Rb4Ag2SbP (space group Amm2, no. 38)
functional: r²SCAN+rVV10 shifted to the HSE06 gap
refractive index at long wavelengths: 2.52
electronic permittivity: 6.34
refractive index at 589 nm: 3.06
birefringence at long wavelengths: 0.358
birefringence at 589 nm: 0.617
onset of direct absorption at 1 per μm: 2.33 eV

AuGaI2Br2 (space group P1, no. 1)
functional: r²SCAN+rVV10 shifted to the HSE06 gap
refractive index at long wavelengths: 2.07
electronic permittivity: 4.30
refractive index at 589 nm: 2.16
birefringence at long wavelengths: 0.241
birefringence at 589 nm: 0.282
Abbe number: 17

CeB12H12 (space group P31c, no. 159)
functional: r²SCAN shifted to the HSE06 gap
refractive index at long wavelengths: 2.32
electronic permittivity: 5.40
refractive index at 589 nm: 1.49
birefringence at long wavelengths: 0.124
birefringence at 589 nm: 0.145
onset of direct absorption at 1 per μm: 1.11 eV

C2H3N (space group P21/c)
functional: r²SCAN+rVV10 shifted to the HSE06 gap
refractive index at long wavelengths: 1.59
electronic permittivity: 2.51
refractive index at 589 nm: 1.60
birefringence at long wavelengths: 0.210
birefringence at 589 nm: 0.221
Abbe number: 56
measured: C2H3N (P21/c): refractive index 1.459 (film, at 670 nm, 140 K, two-laser interferometry)